Calculated properties

crystal  space group  system  functional  remark  result  expt.
S₂SeSiY₄  P2/m  -  r²SCAN  -  electron-phonon coupling constant λ 0.317; 300 K electron mean free path 8.874 nm  -
BaGa₃Mg  I4mm  -  HISS  -  mean atomic volume 23.9 Å³ per atom  -
HfNi₅  Cmmm  in the HfPd₅ lattice  HSE  -  calculated band gap 0.00 eV  -
Ruddlesden-Popper dibarium stannate  -  uniaxial strain ε = +1.5% along [100]  GGA-PBEsol  -  E_strained − E_unstrained 1.654 meV atom⁻¹; uniaxial stress σ (positive in tension) 2.315 GPa  -
Cd₂S₂Se₃Zn₃  Imm2  uniaxial strain ε = -1.5% along [010]  r²SCAN  -  longest S–neighbour distance in the first coordination sphere 2.534 Å; mean lateral strain ε_lat 0.466 %  -
Cd₃Cu₃S₂Se₄  P-3m1  -  PET-OMat-S (machine-learned potential)  without LO-TO splitting  highest optical phonon frequency at Γ 261 cm-1  -
Ba2Zn2O2SeTe  P3m1  -  GGA-PBEsol  -  Debye temperature from elastic constants 238.4 K  -
AlCu₂Ni  P4/mmm  -  SevenNet-l3i5 (machine-learned potential)  -  mean atomic volume 12.0 Å³ per atom  -
Al₂B₆Ga  R-3m  -  HSE  -  mean atomic volume 8.8 Å³ per atom  -
Cu₅Nb  F-43m  -  SCAN+rVV10  -  ΔEf 0.09 eV atom⁻¹  -
wurtzite beryllium monoxide  -  uniaxial strain ε = -0.75% along [0001]  B3PW91  -  calculated band gap 9.87 eV  unstrained BeO (P63mc): band gap = 10.4 eV
B₆MoTa₃W₂  C2  -  GGA-PBEsol  -  DOS within ~0.4 eV of EF 0.335 states/eV per atom; shear modulus (VRH average) 210.5 GPa; isotropic Young's modulus in the Voigt–Reuss–Hill (VRH) scheme 519.5 GPa; highest zone-center phonon frequency of the computed cell 688.4 cm-1; mixing energy relative to TaMoB₂ and TaWB₂ in the Amm2 structure -1.481 meV atom⁻¹; ν_VRH 0.234  -
Nb₄Ni  Fmmm  at 4 GPa  r²SCAN  -  lowest zone-center optical phonon frequency (negative if imaginary) 77.86 cm-1  -
In2Al2P3Sb  R3m  +1% biaxial strain in the (11-20) plane  PET-OMat-S (machine-learned potential)  without LO-TO splitting  highest optical phonon frequency at Γ 411 cm-1  -
CoCuZr₄  Cmmm  -  HISS  -  calculated band gap 0.00 eV  -
AlCGaLaMn₂  P4mm  -  SCAN+rVV10  -  net magnetic moment μ 0.87 Bohr magnetons per atom  -
HfZn₂Zr  P4mm  -  r²SCAN  -  electron-phonon resistivity at 300 K 42.4 μΩ cm  -
ZrS₂ (zirconium disulphide)  I4/m  -  r²SCAN  -  ρ 3.160 g/cm^3; average nearest-neighbor distance 2.539 Å; unit-cell edge length a 13.26 Å; c 3.714 Å; avg. NN distance at the Zr site (6 neighbors) 2.564 Å  ZrS2 (phase not stated): density = 3.87 g/cm³ (hexagonal)
Cu₈O₃Se  F-43m  -  MACE-MPA-0+D3(BJ) (machine-learned potential)  -  mean atomic volume 15.0 Å³ per atom  -
Al₂C₂MoTa₃  P3m1  -  PET-OMAD-S (machine-learned potential)  -  bulk modulus 186 GPa  -
CdMg₄STe₄  Imm2  -  SG4  -  ΔEf -0.73 eV atom⁻¹  -
Ir5Cd  P4/mmm  -  r²SCAN  without LO-TO splitting  highest optical phonon frequency at Γ 198 cm-1  -
AlGa₃PSb₃  Pmm2  -  PET-OMAD-S (machine-learned potential)  -  lowest zone-center optical phonon frequency (negative if imaginary) 47.94 cm-1  -
Mo2TiC3  I4/mmm  -  GGA-PBEsol  -  DOS within ~0.2 eV of EF 0.449 states/eV per atom; shear modulus (VRH average) 197.4 GPa; isotropic Young's modulus in the Voigt–Reuss–Hill (VRH) scheme 492.7 GPa; elastic constant C11 595.9 GPa; elastic constant C12 249.6 GPa; elastic constant C13 127.5 GPa  -
MnSn₂ (manganese distannide)  P4/mmm  -  PET-OMat-S (machine-learned potential)  not the ground state  mean atomic volume 23.3 Å³ per atom  MnSn2 (I4/mcm): volume = 20.13 Å³/atom (diffraction)
Mo2Ru4RhAl  R-3m  -  GGA-PBEsol  -  lowest zone-center optical phonon frequency (negative if imaginary) 103.9 cm-1  -
Ag₂MgS₃SeSn  Cm  -  r²SCAN  -  ΔEf -0.65 eV atom⁻¹  -
rhombohedral lanthanum gallium oxide  -  uniaxial strain ε = -3% along [0001]  GGA-PBEsol  -  calculated band gap 3.72 eV  unstrained LaGaO3 (orthorhombic perovskite, Pnma): band gap = 4.4 eV
AgAsIn₂S₂  I-4m2  -  SevenNet-0 (machine-learned potential)  -  ΔEf -0.34 eV atom⁻¹  -
AsCu₂Ni₂P  P4mm  -  HSE  doubtful: it includes the strain energy of another functional's geometry  ΔEf -0.21 eV atom⁻¹  -
BeSTe₃Zn₃  R3m  -  mBJ  -  calculated lowest direct bandgap 2.385 eV  -
Al₃GaP₃Sb  Cm  at 1 GPa  GFN1-xTB (tight binding)  -  mean atomic volume 22.1 Å³ per atom  -